Task: estimate the HISS result for a neutral vacancy on the Ir sublattice (VIr) in Cs2IrF6 (cesium hexafluoroiridate(IV)) (space group Fm-3m) (supercell of 36 atoms).
Answer: net magnetic moment of the simulation cell (spin only) 7 μB and highest spin magnetic moment among all atomic sites 1.181 μB

Task: estimate the HSE result for a neutral vacancy on the Ba sublattice (VBa) (6-fold site) in Ba2Mg2Sb2O (space group P63/mmc) (supercell of 42 atoms) (remark: doubtful).
Answer: net magnetic moment of the simulation cell (spin only) 0.500 μB and highest spin magnetic moment among all atomic sites 0.062 μB

Q: What does r²SCAN give for Zn incorporated on the Ga sublattice (ZnGa) (site 2 of 3) in ScGa3Al3N7 (space group R3m) (16.7% Zn doping) (remark: doubtful: the moment doesn't fit the electron count, so bands are partly filled on this k-mesh)?
A: The net magnetic moment of the simulation cell (spin only) is 0.750 μB and the highest spin magnetic moment among all atomic sites is 0.347 μB.

Q: What does GGA-PBEsol give for a neutral vacancy on the Sc sublattice (VSc) (site 3 of 3) in YSc3In2N6 (space group C2) (supercell of 36 atoms) (remark: doubtful)?
A: The net magnetic moment of the simulation cell (spin only) is 0.260 μB and the highest spin magnetic moment among all atomic sites is 0.027 μB.

Q: What does vdW-DF2 give for Ti substituting for Sc in Lu2ScAlO6 (space group C2/m) (1 in 4)?
A: The net magnetic moment of the simulation cell (spin only) is 1 μB and the highest spin magnetic moment among all atomic sites is 0.789 μB.

Q: What does N12 give for Re substituting for Sr in cubic SrTiO3 (space group Pm-3m) (1 in 8) (remark: doubtful: the cell's symmetry or starting geometry may have kept it from a lower structure)?
A: The net magnetic moment of the simulation cell (spin only) is 5 μB and the highest spin magnetic moment among all atomic sites is 3.682 μB.

Task: estimate the GGA-PBEsol result for Mg7CoGe6O21 (space group P-1) (short dopant–dopant distance).
Answer: net magnetic moment of the simulation cell (spin only) 2 μB and highest spin magnetic moment among all atomic sites 0.720 μB

Q: What does B3LYP give for a neutral vacancy on the Ag sublattice (VAg) in AgBiSBr2 (space group Cmcm) (supercell of 30 atoms) (remark: doubtful)?
A: The net magnetic moment of the simulation cell (spin only) is 1 μB.

Q: What does AM05 give for Nb substituting for Cu in CuAlTe2 (space group I-42d) (1 in 8)?
A: The net magnetic moment of the simulation cell (spin only) is 3.993 μB and the highest spin magnetic moment among all atomic sites is 2.276 μB.

Task: estimate the r²SCAN result for Ti incorporated on the W sublattice (TiW) in wolframite-type nickel tungstate (1 in every 4 substituted) (remark: not the ground state).
Answer: net magnetic moment of the simulation cell (spin only) 6 μB and highest spin magnetic moment among all atomic sites 1.522 μB

Q: What does r²SCAN+rVV10 give for Au incorporated on the Mg sublattice (Au_Mg) in MgVO3 (space group Cmcm) (1 in every 6 substituted)?
A: The net magnetic moment of the simulation cell (spin only) is 5 μB and the highest spin magnetic moment among all atomic sites is 0.788 μB.

Task: estimate the WC result for a neutral vacancy on the Cl sublattice (VCl) in RbBrCl2 (space group R-3m) (supercell of 48 atoms).
Answer: net magnetic moment of the simulation cell (spin only) 1 μB and highest spin magnetic moment among all atomic sites 0.558 μB

Task: estimate the HSE result for Ti substituting for Bi in AgBiSTe (space group P4/nmm) (1 in 8).
Answer: net magnetic moment of the simulation cell (spin only) 0.947 μB and highest spin magnetic moment among all atomic sites 0.889 μB

Q: What does r²SCAN give for vanadium incorporated on the Ga sublattice in GaSb (gallium antimonide) (1 in every 16 substituted)?
A: The net magnetic moment of the simulation cell (spin only) is 2 μB and the highest spin magnetic moment among all atomic sites is 2.137 μB.

Q: What does AM05 give for a neutral Li interstitial in CsLiMnTe2 (space group I-4m2) (45-atom cell) (remark: not the ground state)?
A: The net magnetic moment of the simulation cell (spin only) is 44 μB and the highest spin magnetic moment among all atomic sites is 4.550 μB.

Task: estimate the r²SCAN+rVV10 result for a neutral vacancy on the P sublattice (VP) (next to 2 Al and 2 Ga) in GaAl2P2As (space group Cm) (supercell of 36 atoms) (remark: doubtful).
Answer: net magnetic moment of the simulation cell (spin only) 0.333 μB and highest spin magnetic moment among all atomic sites 0.045 μB

Task: estimate the GGA-PBEsol result for a neutral Ba-on-Tl antisite (site 2 of 2) in BaSrTl2I6 (space group R3) (30-atom cell).
Answer: net magnetic moment of the simulation cell (spin only) 1 μB and highest spin magnetic moment among all atomic sites 0.276 μB

Task: estimate the r²SCAN result for a neutral native Na interstitial (Na_i) in Na2FeGeS4 (space group I-4) (supercell of 32 atoms).
Answer: net magnetic moment of the simulation cell (spin only) 15 μB and highest spin magnetic moment among all atomic sites 3.362 μB

Task: estimate the r²SCAN+D3(BJ)-ATM result for P incorporated on the O sublattice (PO) (4-fold site) in post-perovskite magnesium metagermanate (1 in every 18 substituted).
Answer: net magnetic moment of the simulation cell (spin only) 1 μB and highest spin magnetic moment among all atomic sites 0.455 μB

Task: estimate the HSEsol result for F incorporated on the B sublattice (FB) in MnB2 (manganese diboride) (space group P6/mmm) (1 in every 16 substituted).
Answer: net magnetic moment of the simulation cell (spin only) 1.3 μB and highest spin magnetic moment among all atomic sites 3.422 μB

Q: What does r²SCAN give for Bi incorporated on the S sublattice (BiS) in AgCNS (space group C2/c) (1 in every 8 substituted)?
A: The net magnetic moment of the simulation cell (spin only) is 1 μB and the highest spin magnetic moment among all atomic sites is 0.134 μB.

Task: estimate the r²SCAN+rVV10 result for a neutral vacancy on the Ga sublattice (VGa) (site 4 of 4) in In3Ga4PAs6 (space group P1) (supercell of 28 atoms) (remark: doubtful).
Answer: net magnetic moment of the simulation cell (spin only) 0.475 μB and highest spin magnetic moment among all atomic sites 0.074 μB

Q: What does BEEF-vdW give for Ru incorporated on the Mg sublattice (RuMg) in MgO2 (magnesium peroxide) (space group Pa-3) (1 in every 8 substituted)?
A: The net magnetic moment of the simulation cell (spin only) is 2 μB and the highest spin magnetic moment among all atomic sites is 0.906 μB.

Q: What does GGA-PBEsol give for Mn substituting for Cu in Cu2Al2S3Se (space group C2) (1 in 8) (remark: doubtful: the moment doesn't fit the electron count, so bands are partly filled on this k-mesh)?
A: The net magnetic moment of the simulation cell (spin only) is 4.111 μB and the highest spin magnetic moment among all atomic sites is 3.513 μB.

Q: What does r²SCAN+rVV10 give for vanadium incorporated on the Cu sublattice in Cu3N (copper nitride) (space group Pm-3m) (1 in every 24 substituted) (remark: doubtful: the moment doesn't fit the electron count, so bands are partly filled on this k-mesh)?
A: The net magnetic moment of the simulation cell (spin only) is 2.741 μB and the highest spin magnetic moment among all atomic sites is 1.711 μB.

Experimentally, Ni0.5Pt0.5 (alloy, Fm-3m) has an ordered moment of 0.28 μB (for Ni, magnetic diffuse neutron scattering).
Task: estimate the GGA-PBEsol result for L10 NiPt.
Answer: net magnetic moment of the simulation cell (spin only) 15.88 μB and highest spin magnetic moment among all atomic sites 0.684 μB

Task: estimate the GGA-PBEsol result for a neutral Ga-on-Te antisite in a sheet of Ga2TeSe (32-atom cell) (remark: doubtful).
Answer: net magnetic moment of the simulation cell (spin only) 0.500 μB and highest spin magnetic moment among all atomic sites 0.061 μB

Task: estimate the r²SCAN+rVV10 result for S incorporated on the F sublattice (SF) (site 1 of 3) in SrMnF5 (space group C2/c) (1 in every 20 substituted) (remark: not the ground state).
Answer: net magnetic moment of the simulation cell (spin only) 15 μB and highest spin magnetic moment among all atomic sites 3.393 μB

Task: estimate the GGA-PBEsol result for a neutral vacancy on the Al sublattice (VAl) in FeAl2B2 (space group P4/mbm) (supercell of 40 atoms) (remark: doubtful).
Answer: net magnetic moment of the simulation cell (spin only) 0.000 μB

Task: estimate the r²SCAN result for Pb substituting for Ag in CsAgO (space group I4/mmm) (1 in 12).
Answer: net magnetic moment of the simulation cell (spin only) 1 μB and highest spin magnetic moment among all atomic sites 0.075 μB

Task: estimate the EV93 result for a neutral native B interstitial (B_i) in RbMgBO3 (space group P213) (supercell of 24 atoms).
Answer: net magnetic moment of the simulation cell (spin only) 1 μB, highest spin magnetic moment among all atomic sites 0.126 μB and median energy of optical transitions 11.52 eV

Task: estimate the HSE result for Sb substituting for Te in CsRbTeSe (space group P3m1) (1 in 9).
Answer: net magnetic moment of the simulation cell (spin only) 1 μB and highest spin magnetic moment among all atomic sites 0.447 μB